ordered Mg0.25Cd0.25Zn0.25Hg0.25Te (Pmm2)
functional: PET-OMAD-S (machine-learned potential)
bulk modulus B: 41 GPa

SiI3 (R-3)
functional: DFT-LDA
average volume per atom: 36.6 A^3/atom
experiment: volume = 40.90 Å³/atom (173 K, diffraction)

NaFeP (P4/nmm), under an applied pressure of 4.5 GPa
functional: DFT (r2SCAN)
average volume per atom: 14.8 A^3/atom

RhSn2 (I4/mcm), biaxial ε∥ = +1%, (001) plane
functional: DFT (PBEsol)
remark: doubtful
strain energy: 2.605 meV atom⁻¹